Simulation summary

When wurtzite CdS [P63mc] (on the r2SCAN+rVV10 structure) is calculated with G0W0 from r2SCAN, the calculated E$_{g}$ is 2.48 eV. Measurements on it find a band gap of 2.45 eV (298 K).

When kesterite copper zinc tin sulphide is calculated with r2SCAN+rVV10, the calculated E$_{g}$ is 0.48 eV.

When BiO$_{12}$P$_{3}$Pb$_{3}$ [Cc] is calculated with r2SCAN+D3, the calculated E$_{g}$ is 4.32 eV.

When stolzite (lead tungsten oxide) is calculated with BEEF-vdW, the calculated E$_{g}$ is 3.56 eV. Experimentally, it has a band gap of 3.9 eV (scheelite).

When silver orthomolybdate [Fd$\bar{3}$m] is calculated with BEEF-vdW, the calculated E$_{g}$ is 2.16 eV. In the lab, it shows an optical gap of 3.38 eV (the highest of five samples, the lowest being 3.30 eV, at an unstated temperature, by diffuse reflectance, on a powder).

When rocksalt magnesium monoxide is calculated with r2SCAN+rVV10, the calculated E$_{g}$ is 5.71 eV. In experiments on it, the band gap is 7.5 eV (cubic).

When spinel zinc gallium oxide [Fd$\bar{3}$m] is calculated with LDA, the calculated E$_{g}$ is 2.76 eV.

We ran HSE06, corrected for spin-orbit coupling on tetragonal thallium monoselenide and found that its calculated E$_{g}$ is 0.83 eV. Experiment gives it a band gap of 0.73 eV (tetragonal, single crystal, indirect, optical absorption).

When PbCl2-type thorium disulphide is calculated with HSE06+D3, the calculated E$_{g}$ is 1.56 eV.

We ran r²SCAN on Ba8Sn4S15 [Pca21] and found that its calculated E$_{g}$ is 2.40 eV. Experimentally, it has a band gap of 2.31 eV (orthorhombic).

We ran LC-ωPBE on 2H-stannic sulfide (cell and ions relaxed in r2SCAN+rVV10) and found that its calculated E$_{g}$ is 6.96 eV. In experiments on SnS2 (P-3m1), the band gap is 2.2 eV (298 K, direct).

We ran LC-ωPBE on KAsSe2 [Cc] (on the r2SCAN+rVV10 structure) and found that its calculated E$_{g}$ is 6.85 eV.

We ran G0W0 from PBE on bismuthyl iodate [Pca2$_{1}$] (cell and ions relaxed in r2SCAN+rVV10) and found that its calculated E$_{g}$ is 3.70 eV. In experiments on BiO(IO3) (Pca21), the band gap is 3.0 eV (powder, UV-vis diffuse reflectance).

When α-manganomanganic oxide (based on the r²SCAN + U crystal structure) is calculated with G0W0 from HSE06 with spin-orbit coupling, the calculated E$_{g}$ is 3.36 eV.

When Na2ZnSn2S6 [Fdd2] (on the r2SCAN+rVV10 structure) is calculated with G0W0 from HSE06, the calculated E$_{g}$ is 3.65 eV. In the lab, Na2ZnSn2S6 (Fdd2) shows a band gap of 2.71 eV (orthorhombic).

We ran G0W0 from HSE06 on chalcopyrite lithium gallium ditelluride (cell and ions relaxed in r2SCAN+rVV10) and found that its calculated E$_{g}$ is 3.10 eV. As measured, LiGaTe2 (I-42d) has a band gap of 2.31 eV (chalcopyrite).

We ran r²SCAN on jeppeite (potassium hexatitanate) and found that its calculated E$_{g}$ is 3.29 eV. Experimentally, it has a band gap of 3.5 eV (powder).

When cubic mercury(II) telluride [F$\bar{4}$3m] is calculated with PBE0, the calculated E$_{g}$ is 0.41 eV. In the lab, it shows a band gap of 0.0 eV (300 K).

We ran G0W0 from r2SCAN, plus r2SCAN's shift by spin-orbit coupling on Ag$_{11}$KO$_{16}$V$_{4}$ [Pbca] (at the r2SCAN geometry) and found that its calculated E$_{g}$ is 2.11 eV.

When BiO$_{12}$Pb$_{3}$V$_{3}$ [Cc] is calculated with HSE06+D3, the calculated E$_{g}$ is 3.75 eV.

We ran an optimally tuned hybrid with spin-orbit coupling on alpha-TeO2 [P41212] (on the r2SCAN structure) and found that its calculated E$_{g}$ is 4.49 eV. When TeO2 (P41212) is measured, the band gap is 3.69 eV (powder, 295 K, diffuse reflectance).

We ran r2SCAN with its own U and V on tetragonal AuCl$_{3}$Cs perovskite [I4/mmm] (cell and ions relaxed in r2SCAN+rVV10) and found that its calculated E$_{g}$ is 0.28 eV.

We ran B3LYP on FeLa$_{4}$Sb$_{2}$Se$_{10}$ [Pbcm] (cell and ions relaxed in r2SCAN+rVV10) and found that its calculated E$_{g}$ is 2.07 eV.

We ran PBE+D3 on rocksalt lithium iodide and found that its calculated E$_{g}$ is 4.37 eV. Experiment gives it a band gap of 5.9 eV.

We ran HSEsol on antifluorite dimagnesium plumbide and found that its calculated E$_{g}$ is 0.27 eV.

When K3B6O10Cl [R3m] (on the r2SCAN structure) is calculated with HSE06, the calculated E$_{g}$ is 6.93 eV.

We ran HSE06 on pyrite-type RuS2 [Pa-3] (on the r2SCAN structure) and found that its calculated E$_{g}$ is 1.73 eV. Experiment gives it a band gap of 1.4 eV.

When thio-LISICON Li$_{4}$GeS$_{4}$ (at the r2SCAN geometry) is calculated with G0W0 from PBE, the calculated E$_{g}$ is 4.28 eV. When it is measured, the band gap is 4.13 eV (orthorhombic).

We ran PBE0 on Bi$_{2}$O$_{5}$Sr$_{2}$ [Pnma] and found that its calculated E$_{g}$ is 3.94 eV.

When α-dibismuth tritelluride (cell and ions relaxed in r2SCAN+rVV10) is calculated with HISS, the calculated E$_{g}$ is 1.00 eV. Experiment gives Bi2Te3 (R-3m) a band gap of 0.13 eV (trigonal).

We ran B3LYP on Cs$_{2}$CuNbSe$_{4}$ [Fddd] and found that its calculated E$_{g}$ is 2.97 eV.

We ran PBEsol with ACBN0's U's on perovskite potassium metatantalate (at the r2SCAN geometry) and found that its calculated E$_{g}$ is 3.74 eV. Experiment gives it a band gap of 3.6 eV (perovskite).